Calculated properties

1. Na2Ti6O13 in C2/m, no. 12: r²SCAN lattice parameter a 15.147 Å, lattice parameter b 3.733 Å, c 9.215 Å, crystallographic angle β 98.94 degrees
2. Dy2O3 in Ia-3, on the r2SCAN structure: CAM-B3LYP (remark: 4f levels left out) computed Eg^dir 8.63 eV; vs experiment: band gap = 4.9 eV (optical edge)
3. cadmium ferrite (CdFe2O4): revTPSS computed Eg 0.77 eV; vs experiment: band gap = 2.3 eV (n-type electrode)
4. KOH in P21/c: HSEsol E_form -1.40 eV/atom; vs experiment: KOH (P21/m): formation enthalpy = -425.85 kJ/mol, or -1.4712 eV/atom (298 K)
5. NaCl-type LaTe: HSE bulk modulus B 60 GPa; vs experiment: bulk modulus = 60.6 GPa
6. laurite (RuS2): r²SCAN+D4 lattice parameter a 5.615 Å; vs experiment: a = 5.59 Å (laurite, natural crystal, X-ray diffraction)
7. K2ReH9 in P-62m, no. 189, geometry: r2SCAN: an optimally tuned hybrid with spin-orbit coupling computed Eg 8.00 eV
8. Ti3GeC2 in P63/mmc: OFR2 magnetization M 0.00 μB/atom
9. ZrCl4 in P2/c, no. 13: r²SCAN+rVV10 E_form -2.16 eV/atom; vs experiment: formation enthalpy = -1.99 eV/atom (298 K)
10. Rb(H2SeO3)(HSeO3) in P212121, no. 19, geometry: r2SCAN: HISS computed Eg^dir 6.40 eV; vs experiment: optical gap = 4.84 eV (single crystal, 293 K, optical absorption edge)
11. CuSiO3·H2O dioptase: r²SCAN+rVV10 (remark: in its own antiferromagnetic order) magnetization M 0.00 μB/atom
12. orthorhombic FeSi2: BEEF-vdW atomic volume 12.4 Å3/atom; vs experiment: volume = 12.54 Å³/atom (diffraction)
13. iseite (Mn2Mo3O8), using the r2SCAN+U-optimized structure: LAK computed Eg^dir 1.46 eV
14. ThSi in Pnma: BLYP E_form -0.55 eV/atom; vs experiment: formation enthalpy = -126 kJ/mol, or -0.653 eV/atom (298 K)
15. La2Ti2O7 in P21: r²SCAN high-frequency dielectric constant 5.17
16. orthorhombic LaScO3: r²SCAN+D3 lattice parameter a 5.775 Å, lattice parameter b 8.070 Å, c 5.664 Å; vs experiment: a = 5.791, b = 8.095, c = 5.68 Å (diffraction, on the paper's own axes)